MnP-type NiSi (Pnma), -2% biaxial strain in the (001) plane | PET-OMat-S (machine-learned potential) | volume: 11.9 Å³/atom; vs measured: unstrained NiSi (Pnma): volume = 12.10 Å³/atom (diffraction)
LaNiSi (I4<sub>1</sub>md), -3% biaxial strain in the (001) plane | WC | volume: 19.1 Å³/atom
NbWCr<sub>2</sub>N<sub>2</sub> (P4/nmm), -0.75% biaxial strain in the (100) plane | PBEsol | volume: 10.6 Å³/atom
LaAlO<sub>3</sub> (Imma), +3.6% biaxial strain in the (001) plane | r2SCAN+D4 | volume: 11.4 Å³/atom; vs measured: unstrained LaAlO3 (Pm-3m): volume = 11.11 Å³/atom (diffraction)
Pt2Si (P-62m), -1.2% biaxial strain in the (0001) plane | MACE-MPA-0 (machine-learned potential) | volume: 14.7 Å³/atom; vs measured: unstrained Pt2Si (I4/mmm): volume = 15.49 Å³/atom (diffraction)
AgBS<sub>2</sub> (R3m) | PBEsol | volume: 15.9 Å³/atom
cubic AlP | GFN1-xTB (tight binding) | volume: 21.5 Å³/atom
Ga<sub>3</sub>PAs<sub>2</sub> (I-4m2) | PBE | volume: 22.8 Å³/atom
V<sub>2</sub>O<sub>5</sub> (Pmmn), +2% uniaxial strain along [100] | LDA | volume: 11.7 Å³/atom; vs measured: unstrained V2O5 (Pmmn): volume = 12.80 Å³/atom (292 K, diffraction)
WTiO<sub>4</sub> (Cmmm), -1.5% biaxial strain in the (001) plane | PET-OMAD-S (machine-learned potential) | volume: 10.6 Å³/atom
defect chalcopyrite CdGa<sub>2</sub>Te<sub>4</sub>, +2.4% biaxial strain in the (001) plane | r2SCAN+D3(BJ) | volume: 32.6 Å³/atom; vs measured: unstrained CdGa2Te4 (I-4): volume = 31.32 Å³/atom (diffraction)
Ga3AlSb4 (Pm) | PBE+D3(BJ) | volume: 29.4 Å³/atom
YNbO4 (P-4m2) | PBEsol | volume: 11.3 Å³/atom; vs measured: YNbO4 (C2/c): volume = 12.36 Å³/atom (diffraction)
InGa<sub>2</sub>N<sub>3</sub> (Cmc2<sub>1</sub>), -1.5% uniaxial strain along [100] | GFN1-xTB (tight binding) | volume: 14.1 Å³/atom
hexagonal LaCl<sub>3</sub> | PBE | volume: 27.3 Å³/atom
Ba2MnCu2O5 (Cmmm) | PBE+U | volume: 15.9 Å³/atom
ScGa<sub>3</sub>O<sub>6</sub> (Cm), +3% biaxial strain in the (001) plane | PBEsol | volume: 11.0 Å³/atom
BiSb (R3m) | PBE+D3 | volume: 33.1 Å³/atom
Al<sub>2</sub>SnWO<sub>8</sub> (Cm) | PET-MAD-S 1.6 (machine-learned potential) | volume: 11.8 Å³/atom
Ba2SrZr3O9 (P4/mmm) | PBE | volume: 14.9 Å³/atom
In4N3As (Pmm2) | LDA | volume: 17.9 Å³/atom
YF<sub>3</sub> (Pm-3m) | SCAN | volume: 20.5 Å³/atom; vs measured: YF3 (Pnma): volume = 11.95 Å³/atom (diffraction)
monoclinic InSe | PBE+D3(BJ) | volume: 25.9 Å³/atom
Cu<sub>2</sub>InSb (Pmma) | MACE-MPA-0 (machine-learned potential) | volume: 19.4 Å³/atom